Computed values

Ni2ZrSc in Fm-3m (at the lattice parameters of ScZrRu2) was studied in r2SCAN, where its nearest-neighbor distance averaged over all atoms equals 2.794 Å and its mean distance d_avg of the 8 nearest atoms from the Ni site equals 2.794 Å.
Within HISS, AlZr2 in I4/mcm is found to have a density of states within about 0.2 eV of the Fermi energy of 0.756 states/eV per atom.
CoMn in Pmma (+1% equibiaxial strain in (001), other strain components zero) was studied in r2SCAN, where its density of states within about 0.2 eV of the Fermi energy equals 0.874 states/eV per atom, its average vF equals 3.025 10⁵ m/s, its strain energy equals 4.757 meV/atom and its average in-plane stress (tensile positive) equals 7.205 GPa.
CaY3 in Pmm2 was studied in HISS, where its density of states within about 0.2 eV of the Fermi energy equals 1.794 states/eV per atom and its average vF equals 2.269 10⁵ m/s.
RhAu2Sc3 in P4/mmm was studied in PBEsol, where its ΔEf equals -0.87 eV/atom.
PtMoNb2 in Fm-3m was studied in HSE06, where its incompressibility equals 239 GPa.
Within PET-OMat-S (machine-learned potential), zirconium monotelluride (ZrTe) in P4/nmm is found to have a V/N of 26.2 A^3/atom. As measured, ZrTe (P-6m2) has a volume of 23.63 Å³/atom (diffraction).
InKRb2I3Br in Pm was studied in PBEsol, where its V/N equals 43.0 A^3/atom.